DFT results

PBE+D3(BJ) run on HfSSe in C2/m, no. 12, strained +1.5% in shear between [010] and [001] finished: ⟨d_NN⟩ = 2.576 Å, d_min(Hf–first shell) = 2.537 Å, longest Hf bond length in the first coordination shell = 2.663 Å
EAM (force field) run on CoAg2Cu in P2/m finished: compression modulus = 135 GPa
GGA-PBEsol run on ilmenite-type manganese metagermanate finished: formation enthalpy = -1.6 eV per atom
r²SCAN run on Fe₂Co₃PtNi₂ in Pmmm, no. 47 finished: cell volume per atom = 12 Å³ per atom
HSE06@PBE run on Mg₄STe₃ in P-4m2, no. 115 finished: computed band gap E_g = 2.8 eV
GGA-PBE run on Zr₂CoP₂ in P6₃/mmc, no. 194 finished: magnetization M = 0.0 μ_B/atom
GGA-PBEsol run on Ti4Co5Pt in P4/mmm, +3% biaxial strain in the (001) plane finished: electronic density of states near the Fermi level (within about 0.2 eV) = 1.072 states/eV per atom
HSE run on CdI2-type FeBr2 in P-3m1, +2% uniaxial strain along [11-20] finished: largest local magnetic moment (spin contribution) = 3.630 μ_B; vs lab value: unstrained FeBr2 (CdI2 type, P-3m1): ordered moment = 4.4 μB (for Fe, extrapolated to 0 K)
PBE+D3(BJ) run on WSSe in P-3m1, no. 164, biaxial ε_∥ = +1.5%, (0001) plane finished: ΔE vs. the undeformed cell = 6.557 meV/atom, mean in-plane stress σ_∥ (positive = tensile) = 3.767 GPa
GGA-PBE run on InGaO₃ in Cm, no. 8, under biaxial strain of +3% in the (100) plane, other dimensions fixed (remark: doubtful) finished: direction-averaged hole mass m_h (harmonic mean) = 4.913 m_e
GGA-PBE run on BaBr₂ (barium bromide) in Pnma, no. 62, in the BaI₂ lattice finished: ⟨d_NN⟩ = 3.337 Å, mean radius of the first coordination shell around the bromine site = 3.454 Å
AM05 run on Au₂S (aurous sulfide) in Pn-3m, no. 224, at 1.5 gigapascals (remark: without LO-TO splitting) finished: highest-frequency Γ mode without LO–TO splitting = 415 1/cm
GGA-PBE run on TaNbCN in Cm, Cm order with 75% unlike pairs finished: electronic density of states near the Fermi level (within about 0.4 eV) = 0.503 states/eV per atom
GGA-PBE run on Rb3Au3Sb2 in R-3m, -0.75% uniaxial strain along [0001] finished: average Poisson strain = 0.306 %
r²SCAN run on Hf₂SnGeO₈ in Immm, no. 71, uniaxially strained by +2.4% along [100] finished: computed band gap E_g = 2.6 eV
r²SCAN run on PdTe₂ (palladium ditelluride) in P-3m1, no. 164 finished: cell volume per atom = 25 Å³ per atom; vs lab value: volume = 23.90 Å³/atom (113 K, diffraction)